First-principles data

DFT-r2SCAN gives stannite-type Cu2MnSnSe4 a cell volume per atom of 23.7 Å³/atom.
DFT-PBE predicts that GdIrSn (space group P-62m) has a cell volume per atom of 21.8 Å³/atom.
DFT-r2SCAN gives Fe3ThN4 (space group I-42m) a cell volume per atom of 11.6 Å³/atom.
DFT-r2SCAN gives Ta4Ga3C3 (space group P-3m1, No. 164) a cell volume per atom of 13.8 Å³/atom.
DFT-PBEsol predicts that Rb2TiTaTe6 (space group P2/c, No. 13) has a cell volume per atom of 32.3 Å³/atom.
r2SCAN+rVV10 gives MnFeRuSi (space group F-43m) a cell volume per atom of 11.9 Å³/atom.
DFT-r2SCAN predicts that LuMg3N3 (space group R-3, No. 148) has a cell volume per atom of 12.9 Å³/atom.
r2SCAN+U gives Ca2FeO3 (space group P-3m1, No. 164) a cell volume per atom of 12.4 Å³/atom.
r2SCAN+rVV10 gives NiTa2Se2S3 (space group Cmcm, No. 63) a cell volume per atom of 20.7 Å³/atom.
DFT-r2SCAN gives Mo3CrCo2B4 (space group C2, No. 5) a cell volume per atom of 9.8 Å³/atom.
DFT-r2SCAN predicts that KAuS (space group Cmcm, No. 63) has a cell volume per atom of 27.6 Å³/atom. When it is measured, the volume is 26.89 Å³/atom (diffraction).
DFT-PBE predicts that CaAl2Se4 (space group I-4, No. 82) has a cell volume per atom of 27.4 Å³/atom.
DFT-r2SCAN predicts that melonite (NiTe2) has a cell volume per atom of 23.4 Å³/atom. In the lab, NiTe2 (P-3m1) shows a volume of 22.94 Å³/atom (diffraction).
DFT-r2SCAN predicts that half-Heusler MgNiBi has a cell volume per atom of 19.9 Å³/atom.
DFT-r2SCAN gives Th6AuGe2 (space group I4/mcm, No. 140) a cell volume per atom of 28.0 Å³/atom.
r2SCAN+rVV10 gives KAg2NbS4 (space group I-42m, No. 121) a cell volume per atom of 24.1 Å³/atom.
DFT-r2SCAN gives Sc3Be3Ge2Si (space group P-6m2, No. 187) a cell volume per atom of 15.4 Å³/atom.
DFT (LDA) gives CsFe2As2 (space group I4/mmm, No. 139) a cell volume per atom of 20.1 Å³/atom.
DFT-PBE predicts that Dy4Tl3 (space group R-3, No. 148) has a cell volume per atom of 28.0 Å³/atom.
DFT-r2SCAN gives Hf3N4 (space group Pnma) a cell volume per atom of 11.5 Å³/atom. In experiments on Hf3N4 (I-43d), the volume is 10.75 Å³/atom (diffraction).
DFT-PBE gives ErIrSi3 (space group I4mm) a cell volume per atom of 17.1 Å³/atom.
DFT-r2SCAN predicts that Rh5Ga2As (space group Pbam, No. 55) has a cell volume per atom of 13.9 Å³/atom.
DFT-r2SCAN gives Na3FeAgH6 (space group R-3m, No. 166) a cell volume per atom of 12.3 Å³/atom.
DFT-r2SCAN predicts that Gd3Au4Bi4 (space group P-43m, No. 215) has a cell volume per atom of 28.6 Å³/atom.